Computed values

[PBEsol+D3(BJ)] α-HgI2 in P42/nmc, sheet, 3 layers: electron affinity (EA) = 4.71 eV
[HSE06@PBE] ordered In0.5Al0.5YN2 in P3m1, no. 156, (11-20) facet, 7.2 Å thin film: electron affinity (EA) = 2.32 eV
[DFT (LDA)] mercuric sulfate (HgSO4) in Pmn21, no. 31, free-standing 2D crystal, thickness of 2 layers: electron affinity (EA) = 5.76 eV
[WC] SrCd2P2 in P-3m1, no. 164, (0001) facet, 22.0 Å thin film: electron affinity (EA) = 3.67 eV
[vdW-DF-C09] ordered Sc0.6In0.4N in I4/mmm, no. 139, (110) facet, 6.8 Å thin film: electron affinity (EA) = 3.27 eV
[DFT-PBE] double perovskite BYNO, (110) facet, 12.0 Å thin film: electron affinity (EA) = 2.71 eV
[DFT (r2SCAN)] ordered Mg0.5Cd0.5S in R3m, no. 160, (11-20) facet, 8.1 Å thin film: electron affinity (EA) = 3.63 eV
[DFT-PBEsol] Cd2Be2S3Te in P3m1, (11-20) surface, 9.8 Å film: electron affinity (EA) = 3.78 eV
[DFT-PBEsol] SiGe in Ama2, (010) surface, 16.6 Å film, hydrogen-capped: electron affinity (EA) = 3.88 eV
[vdW-DF-cx] orthorhombic GeS in Pnma, sheet, 2 layers: electron affinity (EA) = 3.53 eV [experiment: GeS (Pnma): electron affinity 4.11 eV (photoemission ionisation energy minus band gap)]
[r²SCAN+rVV10] Janus SnSSe in P3m1, no. 156, free-standing 2D crystal, thickness of 4 layers (remark: doubtful): electron affinity (EA) = 5.94 eV
[DFT-PBE] wurtzite CdTe in P63mc, (11-20) surface, 14.0 Å film: electron affinity (EA) = 4.06 eV [experiment: CdTe (F-43m): electron affinity 4.28 eV (p-type)]
[HSE06@PBE] monoclinic hafnium oxide in P21/c, no. 14, (010) facet, 10.4 Å thin film: electron affinity (EA) = 1.60 eV [experiment: HfO2 (phase not stated): electron affinity 2.5 eV]
[DFT-PBEsol] BaSeO3 in P21/m, (010) surface, 8.5 Å film: electron affinity (EA) = 2.47 eV
[DFT (r2SCAN)] HfSnO4 in Cmmm, no. 65, (100) facet, 10.1 Å thin film: electron affinity (EA) = 5.87 eV
[PBE0@PBE] InGaO3 in R-3, no. 148, (0001) facet, 4.7 Å thin film: electron affinity (EA) = 3.27 eV
[HSE06@PBE] Ga2AlP3 in Imm2, (010) surface, 11.7 Å film: electron affinity (EA) = 4.08 eV
[r²SCAN+rVV10] magnesium indium selenide (MgIn2Se4) in R-3m, no. 166, free-standing 2D crystal, thickness of 2 layers: electron affinity (EA) = 4.68 eV
[DFT-PBE] SnSi2Ge3 in Imm2, no. 44, (010) facet, 6.1 Å film with H-terminated surfaces: electron affinity (EA) = 3.46 eV
[PW91] HfZrPtS6, free-standing 2D crystal: electron affinity (EA) = 4.97 eV
[DFT-PBE] cinnabar-type mercury telluride, (10-10) facet, 15.1 Å thin film: electron affinity (EA) = 4.28 eV [experiment: HgTe (F-43m): electron affinity 5.5 eV]
[DFT-PBEsol] ordered In0.5Ga0.5Se, Pb-for-In substitution in a sheet, on 1 of 8 sublattice sites (remark: doubtful): electron affinity (EA) = 4.45 eV
[HSE06@PBE] HfSSe in Cm, no. 8, free-standing 2D crystal, layer count 1: electron affinity (EA) = 4.68 eV
[DFT-PBE] ordered GaP0.4As0.6 in R3m, no. 160, (11-20) facet, 8.0 Å thin film: electron affinity (EA) = 3.96 eV
[DFT (LDA)] ordered Mg0.5Zn0.5O in P3m1, no. 156, (11-20) facet, 9.9 Å thin film: electron affinity (EA) = 4.13 eV
[PBE+D3(BJ)] In3TeSeS in Cm, sheet, 1 layer: electron affinity (EA) = 4.25 eV
[DFT-PBEsol] β-sodium disulfide, (11-20) facet, 6.7 Å thin film: electron affinity (EA) = 2.84 eV
[DFT-PBE] ordered In0.2Al0.8P0.6As0.4 in R3m, no. 160, (11-20) facet, 4.0 Å thin film: electron affinity (EA) = 3.68 eV
[r²SCAN+D3(BJ)] KYS2 in R-3m, no. 166, (11-20) facet, 8.1 Å thin film: electron affinity (EA) = 2.03 eV
[DFT-PBE] titanium dioxide-B, (001) facet, 12.7 Å thin film: electron affinity (EA) = 4.40 eV [experiment: TiO2 (phase not stated): electron affinity 4.1 eV (from conduction band minimum versus vacuum)]
[HSE06@PBE] InAl2As3 in P3m1, (11-20) surface, 4.1 Å film: electron affinity (EA) = 3.39 eV
[PBE+D3] ZnGePAs in R3m, no. 160, (11-20) facet, 7.8 Å thin film: electron affinity (EA) = 4.58 eV